DFT (LDA) gives yttrium nickel borocarbide (YNi₂B₂C) (I4/mmm, tetragonal) a longitudinal sound speed of 7.10 km s⁻¹, a shear sound velocity of 3.60 km s⁻¹ and a θD of 547 K. As measured, it has a Debye temperature of 490 K (calorimetric, specific heat).